Simulation summary

r2SCAN gives Sc3AlO (Pm-3m) a magnetic moment of 0.00 μB/atom. r2SCAN+U predicts that spinel zinc manganese oxide has a shear modulus of 64 GPa and a Young's modulus of 169 GPa. r2SCAN gives Sc5Ge4 (Pnma) a density of 4.80 g/cm³, an energy above competing phases of -6 meV/atom, a cohesive energy of 4.89 eV/atom and a states at Fermi level of 0.45 per eV per atom. HSE06 gives AlTi2O5 (C2/m) a density of 3.89 g/cm³ and an energy above competing phases of 41 meV/atom. HSE06, on the structure from r2SCAN+rVV10 gives copper indium phosphorus selenide (No. 148) an electronic permittivity in HSE06 of 7.52. HSE06 predicts that La₅RuTe₄ (No. 87) has a formation energy of -1.52 eV/atom. r2SCAN, with independent particles gives YRhGa (No. 62) a film's extinction coefficient k at 193 nm of 1.75, a film's refractive index n at 193 nm of 1.52 and a thickness for an optical density of 3 at 193 nm of 62 nm. Boltzmann equation in r2SCAN+rVV10, with Hg's mass set to 112.4 predicts that MgHgSe₂ (No. 31) (temperature: 300, mass of: Hg, mass: 112.4) has a mean lattice thermal conductivity at 300 K by the Boltzmann equation in r2SCAN, with one element's mass changed of 0.94 W/(m K), a lattice thermal conductivity in its best direction at 300 K by the Boltzmann equation in r2SCAN, with one element's mass changed of 1.27 W/(m K), a lattice thermal conductivity in its worst direction at 300 K by the Boltzmann equation in r2SCAN, with one element's mass changed of 0.65 W/(m K), a ratio of the best direction's lattice thermal conductivity to the worst's at 300 K by the Boltzmann equation in r2SCAN, with one element's mass changed of 1.96, a mean lattice thermal conductivity with one isotope of each element at 300 K by the Boltzmann equation in r2SCAN, with one element's mass changed of 0.95 W/(m K) and a mean width of the phonons, as a share of their frequency, at 300 K by the Boltzmann equation in r2SCAN, with one element's mass changed of 6.47 %. r2SCAN gives Pb₂WO₅ (No. 12) a formation energy of -1.87 eV/atom. r2SCAN predicts that Sc₂Pt (No. 62) has a volume of 20.4 Å³/atom. When it is measured, the volume is 20.24 Å³/atom (diffraction). HSE06 gives Cu3In2GaTe6 (C2) a calculated least direct gap of 1.14 eV, a density of 5.87 g/cm³ and an energy above competing phases of 3 meV/atom. phonons alone in PBEsol, with the spins held in order, at 300 K gives Mn₂Ni₅Ge (No. 55) a phonon-limited mean free path of electrons at 300 K of 20.5 nm and a phonon-limited resistivity at 300 K of 11.09 μΩ cm. r2SCAN+U gives dicalcium cuprate (No. 71) a shear modulus of 71 GPa and a Young's modulus of 179 GPa. Boltzmann equation in r2SCAN+U gives delafossite copper(I) ferrite a share of the lattice thermal conductivity that is tunnelling between modes at 300 K by the Boltzmann equation in r2SCAN+U of 0.73 % and a mean width of the phonons, as a share of their frequency, at 300 K by the Boltzmann equation in r2SCAN+U of 1.97 %. HSE06 gives Al₂CS (No. 166) a calculated least direct gap of 4.03 eV. r2SCAN gives ZrMn₆Ge₆ (No. 191) a shear modulus of 103 GPa and a Young's modulus of 250 GPa. PBEsol gives ErZn₂ (No. 74) (remark: 4f moments left out) a magnetic moment of 0.00 μB/atom. a learned potential, quasi-harmonic to first order, on a structure that the potential relaxed and DFT didn't predicts that yttrium monosulphide (No. 225) has a thermal expansion along c at 300 K by a learned potential of 10.7 10⁻⁶/K. r2SCAN+U, with HSE06's ε∞ predicts that CaHoV₂O₆ (No. 4) has a static dielectric constant of 24.4. r2SCAN predicts that Sc₇Pd₂Te₂ (No. 44) has a shear modulus of 34 GPa and a Young's modulus of 89 GPa. r2SCAN+U predicts that BaSm2CoO5 (Immm) has a volume of 14.5 Å³/atom. Measurements on it find a volume of 14.54 Å³/atom (diffraction). r2SCAN gives Sr₃Pd₄As₄ (No. 71) a resistivity at 300 K of a square wire 8 nm wide in r2SCAN, with any correction for spin-orbit coupling of 77.7 μΩ cm, a Drude lifetime of the electrons at 300 K in r2SCAN, with any correction for spin-orbit coupling of 4.9 fs, a phonon-limited resistivity at 77 K by Ziman's formula in r2SCAN, with any correction for spin-orbit coupling of 17.86 μΩ cm, a plasma energy in r2SCAN, with any correction for spin-orbit coupling of 3.43 eV, a rise of the phonon-limited resistivity with temperature at 300 K in r2SCAN, with any correction for spin-orbit coupling of 0.344 % per K and a ratio of the highest to the lowest resistivity by direction in r2SCAN, with any correction for spin-orbit coupling of 1.63. Boltzmann equation in the hybrid HSE06 gives zinc orthogermanate (No. 62) a share of the lattice thermal conductivity that is tunnelling between modes at 300 K by the Boltzmann equation in HSE06 of 1.78 %, a ratio of the best direction's lattice thermal conductivity to the worst's at 300 K by the Boltzmann equation in HSE06 of 1.43, a lattice thermal conductivity in its worst direction at 300 K by the Boltzmann equation in HSE06 of 10.19 W/(m K), a mean width of the phonons, as a share of their frequency, at 300 K by the Boltzmann equation in HSE06 of 1.27 % and a mean lattice thermal conductivity in HSE06 at 300 K of 12.7 W/(m K). phonons at Γ and the response to a field (r2SCAN) gives B₂CS (No. 122) a static permittivity, as AMSET was given it of 8.9 and a polar phonon's effective energy of 116 meV. r2SCAN+rVV10 gives a (110) slab of Hg₄BeS₅ (No. 82) a surface energy of 0.51 J/m2. HSEsol predicts that Tl₂SeBr₄Cl₂ (No. 139) has a magnetic moment of 0.00 μB/atom. AMSET without the carriers' screening of phonons (r2SCAN's bands fitted to HSE06's, with spin-orbit coupling) gives ZnAl2GeN4 (Pmn21) (temperature: 300, bands: hse06, carriers: electrons, doping: 19) a mobility of electrons at 300 K by AMSET of 758 cm²/(V s), a mobility of electrons at 300 K by AMSET along the second-best axis of 767 cm²/(V s), a share of polar phonons in the pure crystal's scattering of electrons at 300 K of 74 %, a rate at which polar phonons scatter electrons in the pure crystal at 300 K of 6.2 per ps, a mobility with 10¹⁹ electrons per cm³ at 300 K by AMSET of 154 cm²/(V s) and a conductivity with 10¹⁹ electrons per cm³ at 300 K by AMSET of 248 S/cm. HSE06 gives ZrSnSe₄ (No. 44) a calculated band gap of 0.50 eV. HSE06 predicts that La3AlS6 (Cmc21) has a calculated band gap of 3.06 eV. Boltzmann equation in PET-MAD, on a structure that the potential relaxed and DFT didn't predicts that SrY4GeTe5 (C2/m) (temperature: 300) has a share of the lattice thermal conductivity that is tunnelling between modes at 300 K by the Boltzmann equation in a learned potential of 6.39 %, a share of the heat-carrying phonons' scattering that is by four-phonon collisions at 300 K by the Boltzmann equation in a learned potential of 13.1 %, a free path beyond which half of the heat is carried at 300 K by the Boltzmann equation in a learned potential of 15.9 nm, a lattice thermal conductivity along a at 300 K by the Boltzmann equation in a learned potential of 2.40 W/(m K), a lattice thermal conductivity along b at 300 K by the Boltzmann equation in a learned potential of 4.22 W/(m K) and a lattice thermal conductivity along c at 300 K by the Boltzmann equation in a learned potential of 2.95 W/(m K). r2SCAN predicts that the (110) surface of UMn (Fd-3m) has a surface energy of 1.95 J/m2. Boltzmann equation in r2SCAN gives Y₂MnFeO₆ (No. 14) (temperature: 300) a mean width of the phonons, as a share of their frequency, at 300 K by the Boltzmann equation in r2SCAN of 2.47 % and a share of the lattice thermal conductivity that is tunnelling between modes at 300 K by the Boltzmann equation in r2SCAN of 11.98 %.